DFT-r2SCAN run on LaScSbTe (R3m) finished: formation energy = -1.5 eV per atom
DFT-PBEsol run on ZnTiF6 (P-1) finished: volume = 14 Å³ per atom
DFT-PBEsol run on rhombohedral BaLa2O6Sn (R3), ε_[0001] = -3%, uniaxial finished: volume = 16 Å³ per atom
DFT-PBEsol run on HfAlSi (P-62m) finished: density of states within about 0.2 eV of the Fermi level = 0.619 states/eV per atom, shear modulus (Hill average) = 38.25 GPa, Young's modulus (Hill average) = 104.8 GPa, elastic constant C11 = 172.8 GPa, elastic constant C12 = 134.9 GPa, elastic constant C13 = 99.92 GPa
PET-OMat-S+D3(BJ) (machine-learned potential) run on rhombohedral Al3BGaP5 (R3m), biaxially strained by +1% in the (0001) plane finished: volume = 19 Å³ per atom
DFT-r2SCAN run on tetragonal In2Pt2Sr (I4/mmm) finished: resistivity at 300 K = 14 μΩ cm
PET-OMat-S (machine-learned potential) run on orthorhombic Bi2PdSn (Cmmm), with the lattice vectors of PdSnSb2 (remark: without LO-TO splitting) finished: highest zone-center phonon frequency = 186 cm⁻¹
DFT-r2SCAN run on triclinic ordered NaAlSe1.5S0.5 (P1) finished: volume = 25 Å³ per atom
DFT-PBEsol run on RhAg (P-3m1) finished: density of states within about 0.2 eV of the Fermi level = 1.097 states/eV per atom, mean Fermi velocity = 3.406 10⁵ m/s, Drude plasma energy (mean over directions) = 5.782 eV, Drude plasma energy (in the basal plane) = 6.119 eV, Drude plasma energy (along c) = 5.040 eV, resistivity times mean free path, ρλ (mean over directions) = 8.071 10⁻¹⁶ Ω m²
DFT-PBEsol run on monoclinic ordered Sr2.5Ca0.5Ag2In (C2/m) finished: volume = 29 Å³ per atom
DFT-r2SCAN run on cubic AgAuInY (F-43m) finished: resistivity at 300 K = 23 μΩ cm
DFT-PBEsol run on trigonal ordered Ti0.5Zr0.5VN2 (P3m1), with the lattice vectors of TiNbV2N4 finished: computed band gap = 0.0 eV
rVV10 run on rhombohedral Se2V (R3m) (remark: without LO-TO splitting) finished: highest zone-center phonon frequency = 317 cm⁻¹
GW (G0W0@r2SCAN) run on MgZn4O5 (I4/mmm) finished: computed band gap = 3.2 eV [experimental value: Mg0.2Zn0.8O (wurtzite, P63mc): band gap 3.58 eV (film, 300 K, UV-Vis transmittance and reflectance)]
DFT-r2SCAN run on cubic Mg3Sr (Fm-3m) finished: volume = 28 Å³ per atom
DFT-PBEsol run on tetragonal AlCo3Ga2 (P4/mmm) finished: lowest optical phonon at the zone centre (negative if imaginary) = 135.0 cm⁻¹